Y2ScIn3Al2N8 (Pm, #6) by DFT-PBEsol -> ρ 6.461 g cm⁻³, ⟨d_NN⟩ 2.238 Å, a 5.590 Å, length of lattice vector b 3.238 Å, c 10.57 Å, conventional unit-cell parameter β 100.1 degrees
Na2Li2SeS3 (P3m1, #156) by DFT-PBE -> ρ 2.378 g cm⁻³, ⟨d_NN⟩ 2.514 Å, a 4.317 Å, c 10.17 Å, mean nearest-neighbour distance of S 2.230 Å, mean nearest-neighbour distance of Se 2.309 Å
Al3Ag (Pm-3m, #221) by DFT-PBEsol -> ρ 4.776 g cm⁻³, ⟨d_NN⟩ 2.852 Å, a 4.034 Å, avg. distance from Al to its 12 NNs 2.852 Å, avg. distance from Ag to its 12 NNs 2.852 Å
WTeSe (P63mc) by rev-vdW-DF2 -> ρ 9.408 g cm⁻³, ⟨d_NN⟩ 2.617 Å, a 3.423 Å, c 13.58 Å, avg. distance from Te to its 3 NNs 2.735 Å, avg. distance from Se to its 3 NNs 2.559 Å
TiO2 (P3121, #152) by DFT-PBE -> ρ 2.205 g cm⁻³, ⟨d_NN⟩ 1.818 Å, a 5.745 Å, c 6.312 Å, avg. distance from Ti to its 4 NNs 1.818 Å; vs expt.: TiO2 (rutile, P42/mnm): density 4.24 g/cm³ (specific gravity of mineral)
Y4SbAsS3 (P-6m2, #187) by DFT-PBEsol -> ρ 4.737 g cm⁻³, ⟨d_NN⟩ 2.756 Å, a 8.211 Å, c 3.894 Å, avg. distance from As to its 6 NNs 3.038 Å, avg. distance from Sb to its 6 NNs 3.097 Å
Sr2ZrSnO6 (I4/m, #87) by DFT-PBE -> ρ 5.734 g cm⁻³, ⟨d_NN⟩ 2.192 Å, avg. distance from Sn to its 6 NNs 2.082 Å, avg. distance from Zr to its 6 NNs 2.095 Å
Sc2Hf5ZrN2 (Amm2, #38) by DFT-PBEsol -> ρ 10.15 g cm⁻³, ⟨d_NN⟩ 2.352 Å, a 9.503 Å, length of lattice vector b 3.165 Å, c 11.98 Å, avg. distance from Zr to its 2 NNs 2.405 Å
W2HfSnS8 (Pmm2) by PBE+D3(BJ) -> ρ 6.454 g cm⁻³, ⟨d_NN⟩ 2.447 Å, a 3.311 Å, length of lattice vector b 11.91 Å, c 6.011 Å, avg. distance from Sn to its 6 NNs 2.608 Å
CdCo2Sb2P6O24 (R-3, #148) by DFT-PBE -> ρ 3.790 g cm⁻³, ⟨d_NN⟩ 1.616 Å, a 8.477 Å, c 22.04 Å, avg. distance from Co to its 6 NNs 2.011 Å
InAl3As2Sb2 (Pm) by DFT-PBEsol -> ρ 4.498 g cm⁻³, ⟨d_NN⟩ 2.535 Å, a 6.965 Å, length of lattice vector b 4.256 Å, c 7.338 Å, conventional unit-cell parameter β 90.16 degrees
Cd3ZnS2Te2 (Cmm2, #35) by DFT-PBEsol -> ρ 5.431 g cm⁻³, ⟨d_NN⟩ 2.506 Å, a 8.507 Å, length of lattice vector b 8.626 Å, c 6.016 Å, avg. distance from S to its 4 NNs 2.517 Å
cubic perovskite CsSnCl3 by DFT (r2SCAN) -> ρ 3.434 g cm⁻³, ⟨d_NN⟩ 3.017 Å, a 5.573 Å, avg. distance from Cl to its 2 NNs 2.786 Å; vs expt.: a = 5.504 Å (diffraction); CsSnCl3 (monoclinic, P21/c): density 3.46 g/cm³ (single crystal, X-ray density)
Al2InGaTeSe3 (Cm) by PBE+D3(BJ) -> ρ 4.619 g cm⁻³, ⟨d_NN⟩ 2.497 Å, a 16.64 Å, length of lattice vector b 3.889 Å, c 6.748 Å, conventional unit-cell parameter β 96.69 degrees
ZrTaNbMo3C6 (Pm, #6) by DFT-PBEsol -> ρ 9.268 g cm⁻³, ⟨d_NN⟩ 2.172 Å, a 5.421 Å, length of lattice vector b 3.121 Å, c 7.677 Å, conventional unit-cell parameter β 90.21 degrees
SeS2 (C2) by PBE+D3(BJ) -> ρ 3.406 g cm⁻³, ⟨d_NN⟩ 2.145 Å, c 4.676 Å, conventional unit-cell parameter β 90.66 degrees, avg. distance from Se to its 2 NNs 2.273 Å, avg. distance from S to its 2 NNs 2.177 Å
NaLi3Cu4O4 (Imm2, #44) by DFT-PBEsol -> ρ 4.065 g cm⁻³, ⟨d_NN⟩ 1.889 Å, a 4.241 Å, length of lattice vector b 8.457 Å, c 8.246 Å, avg. distance from Li to its 4 NNs 2.078 Å
AlInGaPSb2 (C2221) by DFT (r2SCAN) -> ρ 4.846 g cm⁻³, ⟨d_NN⟩ 2.566 Å, a 6.068 Å, length of lattice vector b 18.12 Å, c 6.057 Å, avg. distance from In to its 4 NNs 2.706 Å
LiBiO3 (R-3) by DFT-PBE -> ρ 6.716 g cm⁻³, ⟨d_NN⟩ 2.116 Å, a 5.534 Å, c 14.76 Å, avg. distance from Bi to its 6 NNs 2.151 Å
KRbSr2Cl6 (Cmmm, #65) by DFT (r2SCAN) -> ρ 2.535 g cm⁻³, ⟨d_NN⟩ 2.957 Å, a 10.86 Å, length of lattice vector b 10.87 Å, c 5.688 Å, avg. distance from Rb to its 8 NNs 3.614 Å
Cd4Hg4Te3SSe4 (R3m) by DFT-PBEsol -> ρ 6.787 g cm⁻³, ⟨d_NN⟩ 2.648 Å, a 8.832 Å, c 21.54 Å, avg. distance from S to its 4 NNs 2.582 Å, avg. distance from Te to its 4 NNs 2.783 Å
AgAu2In (F222, #22) by DFT-PBEsol -> ρ 14.37 g cm⁻³, ⟨d_NN⟩ 2.887 Å, avg. distance from Au to its 12 NNs 2.932 Å, avg. distance from Ag to its 12 NNs 2.932 Å
BaSrSnPbO6 (F-43m, #216) by DFT-PBEsol -> ρ 7.407 g cm⁻³, ⟨d_NN⟩ 2.231 Å, a 8.340 Å, avg. distance from Ba to its 12 NNs 2.949 Å, avg. distance from Sr to its 12 NNs 2.949 Å
SnSiGe2O8 (P-1, #2) by DFT-PBEsol -> ρ 6.015 g cm⁻³, ⟨d_NN⟩ 1.845 Å, a 4.475 Å, length of lattice vector b 5.305 Å, c 5.305 Å, avg. distance from Si to its 6 NNs 1.819 Å